Calculated properties

La3SbO3F3 (R3m) / r²SCAN+rVV10 / mass density: 5.98 g/cm3 / decomposition energy (negative if stable): 41 meV per atom / cohesive energy: 6.41 eV/atom
MnLiPO4 (P2_1/c) / r²SCAN+U / mass density: 2.97 g/cm3 / decomposition energy (negative if stable): 29 meV per atom [measured: MnLiPO4 (lithiophilite, Pnma): density 3.34 g/cm³ (printed as specific gravity)]
LuTaO4 (Pnna) / r²SCANh / V/N: 12 A^3/atom [measured: LuTaO4 (P2/c): volume 11.92 Å³/atom (diffraction)]
GdBO2F2 (Cmcm) / DFT-PBE / V/N: 13 A^3/atom
NiMn2F6 (R3) / r²SCAN+U / maximum atomic magnetic moment μ_max: 4.22 μB / μ_0M_s: 0.78 T / energy of the lowest non-ferromagnetic order relative to the ferromagnetic state: -25 meV per magnetic atom
CrBa3N3 (P6_3/m) / DFT-r2SCAN / V/N: 23 A^3/atom
OsTh2Cl2 (P-3m1) / the learned potential PET-MAD, at its own relaxed structure and not DFT's / volume from machine-learning force field relaxation without DFT refinement: 29.72 A^3/atom / formation energy from geometry optimization with a machine learning interatomic potential alone: -1.561 eV/atom / ΔE_hull from MLFF-only structural relaxation: -123 meV per atom
PbCl2 (Fm-3m) / DFT-r2SCAN / V/N: 29 A^3/atom [measured: PbCl2 (Pnma): volume 25.91 Å³/atom (diffraction)]
Lu2TiO5 (C2/m), gap: HSE06, wavelength: 589, thickness: 500 / DFT-r2SCAN / calculated Kane energy at the minimum direct band gap: 0.28 eV
TaFeO4 (P2/c) / r²SCAN+U / formation energy from the elements: -2.6 eV/atom
Cs2RbAg3Bi2 (R-3m) / r²SCAN+rVV10 / calculated energy band gap: 1.4 eV
Nb2Tm4O11 (P1) / DFT-PBE (remark: 4f moments left out) / net magnetization: 0.0 μB/atom